DFT results

According to r2SCAN meta-GGA, MgZn3S3Se in Cm has a mean bond length at the Zn site for 4-fold coordination of 2.372 angstrom.
At the MS2 level, B3As2Sb in I-4m2 (biaxial ε∥ = +2%, (001) plane) shows a volume per atom of 15.4 Å³ per atom.
According to RPA@r²SCAN, LaSrPS in R3m has a formation energy per atom of -2.04 eV per atom.
According to r2SCAN meta-GGA, Pd2B in C2/m has a lowest optical phonon frequency at Γ (imaginary shown as negative) of 97.39 cm^-1.
At the HSEsol level, vanadium digermanide in I4/mmm shows a volume per atom of 13.9 Å³ per atom.
According to mTASK, WPbRaO6 in P312 has a conduction-band effective mass of 0.54 m0.
According to PET-OMat-S (machine-learned potential), silicon dioxide in Pnma has a directionally averaged lattice thermal conductivity κL at 300 K of 19.00 W/m·K and a mean κ_lat of the monoisotopic crystal at T = 300 K of 19.07 W/m·K. In the lab, SiO2 (amorphous, fused quartz glass) shows a thermal conductivity of 1.4 W/(m K).
According to PET-OMat-S+D3(BJ) (machine-learned potential), sulphur in P3221 (+1.5% strain along [0001], no Poisson relaxation) (remark: doubtful: it relaxed to a cell whose proportions differ from the given one's by over 8%; without LO-TO splitting) has a highest phonon wavenumber at q = 0 (without LO–TO splitting) of 488 cm^-1. When unstrained S (orthorhombic S8, Fddd) is measured, the highest zone-centre phonon is 470 cm⁻¹ (powder, Raman).
According to PBEsol+SOC, HfTaCN in R3m has a mean density of states in a window of roughly ±0.2 eV centred on EF of 0.297 states/eV per atom and an average Fermi velocity of 7.508 10⁵ m/s.
At the HSE06 hybrid DFT level, WMoRh2 in Cmmm shows a mean density of states in a window of roughly ±0.2 eV centred on EF of 0.434 states/eV per atom.
At the r²SCAN0 level, Mg4Se3O in P-43m (lattice parameters set to Mg4Te3O values) shows a calculated Eg of 2.58 eV.
According to PET-MAD-S 1.6+D3(BJ) (machine-learned potential), CdFr2H4 in I4/mmm (remark: doubtful: it relaxed to a cell whose proportions differ from the given one's by over 8%) has a lowest optical phonon frequency at Γ (imaginary shown as negative) of -60.92 cm^-1.
At the GGA-PBEsol level, SnIn2BeAs2P2 in C2 (at p = 1 GPa) shows a volume per atom of 23.2 Å³ per atom.
According to DFT-LDA, ZnK2RbCsSb2 in R3m has a compression modulus of 14 GPa.
At the GGA-PBEsol level, AlCuCoTi in Pmmm shows a mean density of states in a window of roughly ±0.2 eV centred on EF of 0.784 states/eV per atom, an average Fermi velocity of 3.304 10⁵ m/s, a GH of 68.04 GPa, a Hill Young's modulus EH of 179.9 GPa, a directionally averaged bare plasma frequency of 4.793 eV and an orientationally averaged ρλ figure of merit of 8.405 10⁻¹⁶ Ω m².
At the GGA-PBEsol level, W3VSi2C6 in P3m1 (at 2.5 GPa) shows a mean density of states in a window of roughly ±0.4 eV centred on EF of 0.490 states/eV per atom.
At the AM05 level, Ta5Pt in C2/m (+1.5% biaxial strain in the (100) plane) shows a mean density of states in a window of roughly ±0.2 eV centred on EF of 0.699 states/eV per atom.
At the r2SCAN meta-GGA level, Ga3AlN3P in Cm shows a ρ of 4.869 g/cm3, a ⟨dNN⟩ of 1.995 angstrom, an a-axis lattice constant of 12.33 angstrom, a unit-cell edge length b of 3.336 angstrom, a lattice parameter c of 5.753 angstrom and a conventional-cell β of 117.0 deg.
According to MACE-MPA-0 (machine-learned potential), VNb3Ta2C6 in P3m1 has a lowest optical phonon frequency at Γ (imaginary shown as negative) of 83.19 cm^-1.
At the HISS level, Ba3SrAsBiO in Imm2 shows a calculated Eg of 1.21 eV.
At the r2SCAN meta-GGA level, CdLi4N2 in R-3m shows a hole effective mass (harmonic mean over directions) of 1.173 m0.
At the DFT-LDA level, InB3N4 in P-43m shows a GH of 160.6 GPa, a Hill Young's modulus EH of 407.6 GPa, a C11 of 483.3 GPa, a C12 of 200.5 GPa and a C44 of 174.8 GPa.
At the DFT-LDA level, Al4Sb3Se in Pmm2 shows a mean density of states in a window of roughly ±0.2 eV centred on EF of 0.310 states/eV per atom.
According to RS-DDH+SOC, InBiSb2S6 in Cm has a calculated Eg^dir of 1.344 eV.